Simulation summary

## AlF<sub>5</sub>Ni (C2/m, #12), (001) plane strained biaxially by +1.6%
DFT-HSE06 results
computed band-gap energy: 5.89 eV

## SnGeS2 (Cmc21)
DFT-HSE06 results
computed band-gap energy: 1.30 eV

## MnO<sub>8</sub>SnTa<sub>2</sub> (C2/m, #12), FM spin arrangement
DFT-HSE06 results
computed band-gap energy: 3.05 eV

## VZrSe4, sheet
DFT-PBE results
computed band-gap energy: 0.00 eV

## CrInO<sub>8</sub>V<sub>2</sub> (C2/m, #12), (001) plane strained biaxially by -1%
DFT-PBEsol results
computed band-gap energy: 0.99 eV

## α-silicon nitride
RPBE results
computed band-gap energy: 4.77 eV
expt.: optical gap = 5.6 eV (powder, diffuse reflectance edge)

## NaHTeO4 (P21/c)
HSE06@PBE results
computed band-gap energy: 4.25 eV

## W3MoO12 (I4mm), at 2 GPa
HSE06@PBE results
computed band-gap energy: 2.00 eV

## As<sub>6</sub>Ga<sub>5</sub>In (P3m1, #156), -1% uniaxial strain parallel to [0001]
PBEsol0 results
computed band-gap energy: 1.57 eV

## TiSi3O8 (C222)
GLLB-SC results
computed band-gap energy: 5.31 eV

## MoTe<sub>8</sub>V<sub>2</sub>W (Pmm2, #25), (010) plane strained biaxially by +1.5%
DFT-PBEsol results
computed band-gap energy: 0.00 eV

## 4H-SiC (P63mc), started as P63mc (form 1)
GW (G0W0 from PBE) results
computed band-gap energy: 3.11 eV
expt.: band gap = 3.28 eV (4H, 300 K)

## wurtzite cuprous chloride (P6<sub>3</sub>mc, #186), -1% uniaxial strain parallel to [1-100]
GFN1-xTB (tight binding) results
computed band-gap energy: 1.78 eV
expt.: unstrained CuCl (phase not stated): band gap = 3.4 eV (4.2 K, direct)

## CdMgSe<sub>3</sub>Zn (P3m1, #156), same cell size and shape as MgCdZnS<sub>3</sub>
HSE06@PBE results
computed band-gap energy: 2.46 eV

## mercury(II) hydride (HgH<sub>2</sub>) (P4<sub>2</sub>/mnm, #136)
HSEsol results
computed band-gap energy: 1.85 eV

## Ag3SbO3 (R3c)
DFT-PBEsol results
computed band-gap energy: 1.83 eV